Within DFT (r2SCAN), GdAgPb6 (space group Fm-3m) is found to have a net magnetic moment of 0.00 μB/atom.
Within DFT (r2SCAN), cryolite (sodium aluminum hexafluoride) is found to have a volume of 11.3 Å³/atom. Experiment gives Na3AlF6 (P21/c) a volume of 11.72 Å³/atom (diffraction).
RbFeTcO5 (space group C2/m) was studied in r2SCAN+U, where its largest atomic moment equals 3.61 μB, its magnetisation equals 0.40 T and its lead of parallel spins over the best other order equals 12 meV per magnetic atom.
Within constrained RPA (on PBEsol's bands without spin), Cs7Fe2F11 (space group I4/mmm) is found to have a repulsion U in the frontier d bands by constrained RPA of 7.0 eV, a Hund's coupling J in the frontier d bands by constrained RPA of 0.60 eV, a ratio U/W of the frontier d bands by constrained RPA of 3.90 and a ratio of the cost of moving an electron between two ions to its orbitals' spread by hopping of 7.75.
Au1 Cs1 P1 (space group Cmce) was studied in hybrid DFT (HSE06), where its calculated least direct gap equals 1.97 eV.
β-zirconium monosilicide (space group Cmcm) (compare: elements) was studied in DFT-LDA, where its volume in LDA equals 16.91 Å³ per atom and its formation energy in LDA equals -1.021 eV per atom. Experimentally, it has a volume of 17.49 Å³/atom (diffraction). Experimentally, ZrSi (phase not stated) has a formation enthalpy of -35.3 kcal/mol (298 K).
Rb2 Sc1 Se4 Sm1 (space group R-3m) was studied in r2SCAN+rVV10 (remark: 4f levels left out), where its calculated band gap equals 1.93 eV.
the Ge2 Ni2 Y1(103) surface (space group I4/mmm) (nonmagnetic calculation) was studied in DFT (r2SCAN), where its surface energy equals 1.21 J/m2.
T2-Ta5SiB2 (space group I4/mcm) was studied in DFT (PBE), where its volume equals 14.1 Å³/atom.
Br6 Pt1 S2 (space group P-1) (scheme: MBD-FI, parts: molecules) was studied in PBE+MBD-FI, where its volume in PBE+MBD-FI equals 30.61 Å³ per atom and its lattice energy in PBE+MBD-FI equals 136.1 kJ/mol.
lanthanum diphosphide (space group Pnma) was studied in DFT (r2SCAN), where its net magnetic moment equals 0.00 μB/atom.
Na4 S4 Ti1 (space group I-42m) was studied in r2SCANh, where its calculated least direct gap equals 3.55 eV, its density equals 1.81 g/cm³ and its energy above competing phases equals 61 meV/atom.